{"formula": "ordered W0.5Mo0.5SSe", "sg": "No. 187", "case": "at 4 GPa", "expt.": "W0.5Mo0.5SSe (alloy, P63/mmc): optical gap = 1.74 eV (nanostructure, UV-Vis absorbance)", "xc": "GFN1-xTB (tight binding)", "calculated min. direct gap [eV]": 0.797}
{"formula": "anatase TiO2", "sg": "No. 141", "expt.": "smallest direct gap = 3.5 eV (anatase)", "xc": "GW (G0W0@PBEsol)", "calculated min. direct gap [eV]": 4.054}
{"formula": "PbSe", "case": "2D sheet, +1% uniaxial strain in its plane, at right angles to a shortest lattice vector, other dimensions held", "xc": "HSE", "calculated min. direct gap [eV]": 1.717}
{"formula": "Pb2SeSO6", "sg": "No. 6", "xc": "HSE06@PBE", "calculated min. direct gap [eV]": 4.128}
{"formula": "wurtzite AlN", "case": "+1% uniaxial strain along [0001]", "expt.": "unstrained AlN (wurtzite, P63mc): band gap = 6.2 eV (298 K)", "xc": "HSE03", "calculated min. direct gap [eV]": 5.294}
{"formula": "w-InN", "case": "at 1.5 GPa", "expt.": "InN (P63mc) at ambient pressure: band gap = 0.7 eV (300 K, direct)", "xc": "HSE", "calculated min. direct gap [eV]": 0.778}
{"formula": "Ga8As7P", "sg": "P3m1", "case": "-2.4% biaxial strain in the (0001) plane", "xc": "PBE+D3", "calculated min. direct gap [eV]": 0.643}
{"formula": "HfSSe", "sg": "No. 156", "xc": "rev-vdW-DF2", "calculated min. direct gap [eV]": 1.636}
{"formula": "Zn6S5Se", "sg": "No. 156", "case": "-0.75% biaxial strain in the (0001) plane", "xc": "HSE06@PBE", "calculated min. direct gap [eV]": 2.721}
{"formula": "zinc-blende Si0.5Ge0.5", "xc": "GGA-PBEsol", "calculated min. direct gap [eV]": 1.548}
{"formula": "ordered Ge0.25Si0.75C", "sg": "No. 156", "xc": "HSE", "calculated min. direct gap [eV]": 4.334}
{"formula": "W2MoO9", "sg": "Cmmm", "case": "+2.4% uniaxial strain along [010], other dimensions held", "xc": "HSE06@PBE", "calculated min. direct gap [eV]": 2.519}
{"formula": "Ge7SeTe6", "sg": "R3", "xc": "GGA-PBEsol", "calculated min. direct gap [eV]": 0.469}
{"formula": "SnZn2O3", "sg": "No. 36", "xc": "HSE06@PBE", "calculated min. direct gap [eV]": 3.181}
{"formula": "ordered Ge0.5Si2.5N4", "sg": "No. 166", "xc": "LDA", "calculated min. direct gap [eV]": 2.333}
{"formula": "21R-SiC", "case": "+1.5% uniaxial strain along [1-100]", "expt.": "unstrained SiC (3C, F-43m): smallest direct gap = 6.0 eV (298 K)", "xc": "GGA-PBE", "calculated min. direct gap [eV]": 2.900}
{"formula": "RbOH", "sg": "No. 11", "case": "+0.8% biaxial strain in the (001) plane", "xc": "B3LYP", "calculated min. direct gap [eV]": 4.946}
{"formula": "CsPbBr2Cl", "sg": "No. 123", "case": "-0.8% biaxial strain in the (100) plane", "expt.": "unstrained CsPbBr2Cl (alloy, Pnma): band gap = 2.59 eV", "xc": "rSCAN", "calculated min. direct gap [eV]": 1.899}
{"formula": "TiGe", "sg": "No. 216", "xc": "HSE", "calculated min. direct gap [eV]": 0.579}
{"formula": "wurtzite AgBr", "expt.": "AgBr (phase not stated): smallest direct gap = 4.44 eV (4.2 K, exciton peak plus binding energy, optical absorption)", "xc": "WC", "calculated min. direct gap [eV]": 0.905}
{"formula": "Sc2Te3", "case": "sheet", "xc": "HSE", "calculated min. direct gap [eV]": 1.907}
{"formula": "B2PN", "sg": "No. 115", "xc": "r²SCAN", "calculated min. direct gap [eV]": 0.702}
{"formula": "K2Te", "sg": "Fm-3m", "xc": "GGA-PBE", "calculated min. direct gap [eV]": 2.231}
{"formula": "ordered Sr0.5Ba0.5ZrO3", "sg": "No. 38", "xc": "HSE", "calculated min. direct gap [eV]": 5.106}